First-principles data

We ran DFT (PBEsol) on LiLaPbP₂ [Pmmm] (remark: doubtful: it includes the strain energy of another functional's geometry) and found that its formation energy is -0.7 eV per atom.
Experiment gives WO3 (P21/c) a smallest direct gap of 3.5 eV (direct optical gap, photoelectrochemical). We ran HSE06@PBE on hexagonal WO3 [P6/mmm] and found that its computed smallest direct gap is 2.965 eV.
When In₄Sb₃P [P4̄3m] (under uniaxial strain of +1.5% in the [110] direction) is calculated with DFT-LDA, the density is 5.667 g/cm³, the mean distance to the nearest neighbour is 2.659 Å, the shortest distance from Sb to its first shell of neighbours is 2.776 Å, the longest distance from Sb to its first shell of neighbours is 2.788 Å and the mean transverse strain is -0.453 %.
We ran PET-OMat-S+D3(BJ) (machine-learned potential) on W4S7Se [P3m1] and found that its volume is 18 Å³ per atom.
When Hf₃Si₃N₈ [R3] (under uniaxial strain of +0.75% in the [0001] direction) is calculated with DFT (PBE), the electron effective mass is 0.91 electron masses.
When an atomically thin sheet of HfW₂S₃Se₃ (biaxial in-plane strain ε = +1%) is calculated with DFT (PBEsol) (remark: without LO-TO splitting), the highest zone-center phonon is 401 cm⁻¹.
As measured, Au (Fm-3m) has a shear modulus of 28 GPa (fcc, polycrystal), a Young's modulus of 77 GPa (298 K, commercial purity), a C11 of 190 GPa and a C12 of 163.8 GPa (single crystal). We ran revPBE on Au and found that its density of states within about 0.2 eV of the Fermi level is 0.289 states/eV per atom, its mean Fermi velocity is 13.55 10⁵ m/s, its shear modulus (Hill average) is 22.18 GPa, its Young's modulus (Hill average) is 62.92 GPa, its elastic constant C11 is 142.0 GPa and its elastic constant C12 is 121.0 GPa.
When InGa₃Al₂As₆ [P3m1] (-0.5% (112̄0) biaxial strain) is calculated with GFN1-xTB (tight binding), the energy relative to the unstrained cell is 0.178 meV/atom and the mean in-plane stress, positive in tension is -0.233 GPa.
In the lab, YTaO4 (C2/c) shows an optical gap of 5.0 eV (single crystal, absorption edge from Tauc plots of polarized transmittance). When M-YTaO₄ [C2/c] is calculated with r2SCAN meta-GGA, the computed smallest direct gap is 4.682 eV.
We ran GLLB-SC on BaSrTi₂O₆ [I4mm] (-2.4% (001) biaxial strain) (remark: doubtful) and found that its hole mass (harmonic mean over directions) is 1.619 m_e.
When In5P3As2 [Imm2] is calculated with GFN1-xTB (tight binding), the elastic Debye temperature is 225.8 K.
When Ta₂NbN₃ [Amm2] is calculated with r2SCAN+rVV10+SOC (remark: doubtful), the density of states within about 0.2 eV of the Fermi level is 0.026 states/eV per atom.
When CoPdTe₄ [P2/m] is calculated with DFT-LDA, the density of states within about 0.2 eV of the Fermi level is 0.416 states/eV per atom.
When InGaSe2 [R3m] is calculated with SevenNet-0+D3(BJ) (machine-learned potential), the formation energy is -0.5 eV per atom.
We ran DFT (PBE) on In3Ga3NSb5 [Cm] and found that its mean distance from the N site to its 4 nearest neighbours is 2.267 Å.
When unstrained Cu2ZnGeSe4 (I-4) is measured, the band gap is 1.38 eV (powder, diffuse reflectance). When kesterite-type Cu₂ZnGeSe₄ (under biaxial strain of -4.5% in the (100) plane, other dimensions fixed) is calculated with HSE06 hybrid DFT, the computed smallest direct gap is 1.415 eV.
We ran r2SCAN+D3(BJ) on Li₂PdO₂ [Immm] (+3% (100) biaxial strain) and found that its computed smallest direct gap is 2.010 eV.
We ran PET-OMat-S (machine-learned potential) on CsGeCl3 [R3m] and found that its shear modulus (Hill average) is 5.34 GPa, its Young's modulus (Hill average) is 13.29 GPa, its elastic constant C11 is 16.62 GPa, its elastic constant C12 is 5.39 GPa, its elastic constant C13 is 6.05 GPa and its elastic constant C33 is 11.07 GPa.
When FeCoPt [Imm2] (under uniaxial strain of -1% in the [010] direction) is calculated with DFT (PBEsol), the lattice constant a is 2.640 Å, the lattice constant b is 3.532 Å, the lattice constant c is 7.982 Å, the density is 13.82 g/cm³, the mean distance to the nearest neighbour is 2.545 Å and the shortest distance from Pt to its first shell of neighbours is 2.598 Å.
We ran DFT (PBEsol) on B1 InN (cell parameters taken from ZrN) and found that its mean distance to the nearest neighbour is 2.277 Å and its mean distance from the In site to its 6 nearest neighbours is 2.277 Å.
When PbSnC₂ [P4̄m2] is calculated with optB88-vdW, the volume is 18 Å³ per atom.
We ran PET-OMat-S (machine-learned potential) on Fe3Pt2Mn [P4/mmm] (remark: without LO-TO splitting) and found that its highest zone-center phonon is 265 cm⁻¹.
We ran DFT (PBEsol) on YGa₂AlN₄ [I4̄m2] (cell parameters taken from YSc₂AlN₄) and found that its mean distance to the nearest neighbour is 2.114 Å and its mean distance from the Ga site to its 6 nearest neighbours is 2.260 Å.
When As₄S₃Te₃ [C2/m] (cell parameters taken from Sb₄S₃Te₃) is calculated with PBE+D3(BJ), the mean distance to the nearest neighbour is 2.644 Å.